First-principles data

DFT (r2SCAN) gives a Mo-on-vanadium substitution in trirutile Ta$_{2}$VO$_{6}$ (1/4 substitution) (remark: not the ground state) a lattice constant a of 4.813 Å, a lattice constant c of 9.027 Å, a mean distance from the doped site to its 6 nearest neighbours of 2.126 Å and a change in volume per atom of 0.782 %.
DFT (r2SCAN) predicts that Nb substituting for Mo (site 2 of 2) in Mo2Ru3Co3 (P-6m2) (1 in 6) has a lattice constant a of 5.314 Å, a lattice constant c of 4.191 Å, a mean distance from the doped site to its 12 nearest neighbours of 2.661 Å and a change in volume per atom of 0.702 %.
DFT (r2SCAN) predicts that Ni substituting for Si in CaIrAl4Si2 (P4/mmm) (1 in 8) has a lattice constant a of 4.134 Å, a lattice constant c of 8.307 Å, a mean distance from the doped site to its 5 nearest neighbours of 2.397 Å and a change in volume per atom of -1.129 %.
DFT (r2SCAN) predicts that CaAg$_{2}$ZnF$_{8}$ (No. 12) has a lattice constant a of 7.209 Å, a lattice constant b of 6.888 Å, a lattice constant c of 6.944 Å, a density of 4.576 g/cm³, a mean distance to the nearest neighbour of 2.054 Å and a β of the conventional cell of 95.08 °.
DFT (r2SCAN) gives ordered In$_{0.5}$Ga$_{0.5}$As$_{0.375}$Sb$_{0.625}$ (No. 1) a lattice constant a of 6.215 Å, a lattice constant b of 8.697 Å and a lattice constant c of 9.750 Å.
DFT (r2SCAN) gives ScCu$_{4}$Sn (No. 216) a lattice constant a of 7.051 Å.
DFT (r2SCAN) gives a Mo-on-Al substitution in MoSi2-type Au$_{2}$Al (1/9 substitution) a lattice constant a of 3.385 Å, a lattice constant c of 8.635 Å, a mean distance from the doped site to its 14 nearest neighbours of 2.963 Å and a change in volume per atom of 0.667 %.
When Rb2AgPS4 (P-1) is measured, a = 6.6, b = 6.856, c = 10.943 Å (on the paper's own axes). hybrid DFT (HSE06) gives Rb$_{2}$AgPS$_{4}$ (No. 2) a lattice constant a of 6.710 Å, a lattice constant b of 6.988 Å, a lattice constant c of 11.15 Å, a density of 3.196 g/cm³, a mean distance to the nearest neighbour of 2.435 Å and a shortest distance between two atoms of 2.025 Å.
DFT (r2SCAN) gives Na$_{2}$LaBiTe$_{4}$ (No. 10) a lattice constant a of 7.915 Å, a lattice constant b of 4.570 Å and a lattice constant c of 7.974 Å.
DFT (r2SCAN) gives a W-on-Si substitution in akimotoite (MgSiO$_{3}$) (No. 148) (1/8 substitution) a lattice constant a of 4.808 Å, a lattice constant c of 13.60 Å, a mean distance from the doped site to its 6 nearest neighbours of 2.007 Å and a change in volume per atom of 3.554 %.
DFT (r2SCAN) gives a Zn-on-Ga substitution in La$_{2}$Ga$_{2}$Sn (No. 127) (1/12 substitution) a lattice constant a of 7.494 Å, a lattice constant c of 4.696 Å, a mean distance from the doped site to its nearest neighbour of 2.551 Å and a change in volume per atom of -0.168 %.
hybrid DFT (HSE06) predicts that a Co-on-Ca substitution in powellite (CaMoO$_{4}$) (25% Co-doped) has a lattice constant a of 5.228 Å, a lattice constant c of 11.34 Å, a mean distance from the doped site to its 8 nearest neighbours of 2.468 Å and a change in volume per atom of -1.678 %.